{"compound": "β′-AgMg", "system": "(110) in-plane biaxial strain of +1.6%", "measured": "unstrained AgMg (Pm-3m): resistivity 4.873 μΩ cm", "method": "PBEsol", "resistivity ρ at 300 K [uOhm cm]": 4.1}
{"compound": "Ag2Na", "space_group": "Fd-3m", "system": "(001) in-plane biaxial strain of +1.5%", "method": "PBEsol", "resistivity ρ at 300 K [uOhm cm]": 5.5}
{"compound": "Ag2O", "space_group": "P-3m1", "system": "keeping the Ti2O lattice", "method": "r2SCAN", "resistivity ρ at 300 K [uOhm cm]": 18.0}
{"compound": "RuO2", "space_group": "P42/mnm", "measured": "resistivity 35 μΩ cm (rutile, 300 K)", "method": "r2SCAN", "resistivity ρ at 300 K [uOhm cm]": 32.7}
{"compound": "rock-salt TaC", "measured": "resistivity 30 μΩ cm (NaCl type)", "method": "r2SCAN", "resistivity ρ at 300 K [uOhm cm]": 20.3}
{"compound": "H-phase Ti2CAl", "measured": "resistivity 22.6 μΩ cm (298 K, electrical conductivity)", "method": "PBEsol", "resistivity ρ at 300 K [uOhm cm]": 11.2}
{"compound": "TiNb2CN2", "space_group": "P-6m2", "method": "PBEsol", "resistivity ρ at 300 K [uOhm cm]": 33.3}
{"compound": "Pt", "space_group": "Fm-3m", "system": "+4.5% uniaxial strain along [110], other dimensions held", "measured": "unstrained Pt (Fm-3m): resistivity 10.5 μΩ cm (bulk)", "method": "r2SCAN", "resistivity ρ at 300 K [uOhm cm]": 14.0}
{"compound": "TaMoCN", "space_group": "P3m1", "method": "PBEsol", "resistivity ρ at 300 K [uOhm cm]": 24.5}
{"compound": "CuAl", "space_group": "R-3m", "measured": "CuAl (C2/m): resistivity 11.4 μΩ cm", "method": "PBEsol", "resistivity ρ at 300 K [uOhm cm]": 5.5}
{"compound": "AlB2-type MgB2", "space_group": "P6/mmm", "measured": "resistivity 10 μΩ cm (AlB2 type, 300 K, clean sample)", "method": "r2SCAN", "resistivity ρ at 300 K [uOhm cm]": 6.6}
{"compound": "RuAl", "space_group": "P63/mmc", "system": "keeping the AlCu lattice", "measured": "unstrained RuAl (Pm-3m): resistivity 14.3 μΩ cm (polycrystal, 300 K, van der Pauw)", "method": "r2SCAN", "resistivity ρ at 300 K [uOhm cm]": 9.7}